## Ga1 Ir2 Ni4 Si1 [P-4m2, no. 115], In_Si defect, on 1 of 4 sublattice sites
PBEsol results
density of electronic states g(E) within roughly 0.4 eV on either side of the Fermi level: 1.072 states/eV per atom
spin polarization near the Fermi level: -17.31 %
net spin magnetization integrated over the cell: 5.768 Bohr magnetons
largest local magnetic moment (spin contribution): 0.547 Bohr magnetons

## YRuO4 [P21/c], (001) surface, 7.2 Å film
HISS+SOC results
remark: doubtful
CBM depth below vacuum: 4.9 eV

## β-PtO2 [Pnnm], (100) surface, 8.9 Å film
r2SCAN results
mean nearest-neighbour (NN) spacing: 1.988 Å
slab thickness d between the centres of the outermost atoms: 8.631 Å
shortest interatomic contact: 1.969 Å

## Ba2 Br1 F2 I1 [P4mm, no. 99]
HSE06 results
calculated largest spacing between adjacent energy levels near the Fermi level: 5.443 eV
calculated ε(lowest unoccupied) − ε(highest occupied): 5.443 eV

## Au2 Br1 Cs3 [P4/mmm, no. 123], (1 0 1)-oriented surface, 8.0 Å thin film
r2SCAN+D3(BJ) results
ionization energy: 3.2 eV

## Ag1 Al4 Co2 Ni1 [Cmmm, no. 65], (1 0 0)-oriented surface, 15.1 Å thin film
r2SCAN results
mean nearest-neighbour (NN) spacing: 2.470 Å
slab thickness d between the centres of the outermost atoms: 14.42 Å
shortest interatomic contact: 2.392 Å

## Ge3 O1 Y5 [P63/mcm, no. 193], La_Y defect (8-fold site), on 1 of 20 sublattice sites
PET-OMAD-S (machine-learned potential) results
energy of substitution: 0.7 eV

## Au2 Ce1 Ge2 [Fmmm, no. 69]
SevenNet-l3i5 (machine-learned potential) results
average volume per atom: 21 A^3/atom

## Cl3 Fr1 Tl1 [Fm-3m, no. 225], (1 1 0)-oriented surface, 7.8 Å thin film
r2SCAN+D4 results
ionization energy: 6.7 eV

## CdZnSe2 [Pmn21]
HSE06 results
calculated band-gap energy: 1.8 eV
experimental value: CdZnSe2 (alloy, F-43m): band gap 2.1 eV (experimental value quoted from Adachi's 2009 compilation)

## Co3 Si1 [P63/mmc, no. 194], Sn_Co defect, on 1 of 18 sublattice sites
LDA results
density of electronic states g(E) within roughly 0.4 eV on either side of the Fermi level: 1.331 states/eV per atom

## Ag4 Au1 Ba5 [P4/mmm, no. 123], neutral Ba_Au defect, supercell of 40 atoms
r2SCAN results
density of electronic states g(E) within roughly 0.4 eV on either side of the Fermi level: 0.795 states/eV per atom

## InGaAlP3 [Cc], (010) surface, 11.9 Å film
v2-sregTM results
calculated smallest direct gap: 1.829 eV

## Br2 Cr1 [P42/mnm, no. 136], (0 0 1)-oriented surface, 7.5 Å thin film
PBEsol+U results
ionization energy: 6.1 eV

## Nb1 Si1 [P213, no. 198]
vdW-DF-cx results
density of electronic states g(E) within roughly 0.2 eV on either side of the Fermi level: 0.519 states/eV per atom

## MgZn3STe3 [Amm2], Se substituting for S, 1 in 4
HSE06 results
calculated largest spacing between adjacent energy levels near the Fermi level: 1.472 eV
calculated ε(lowest unoccupied) − ε(highest occupied): 1.472 eV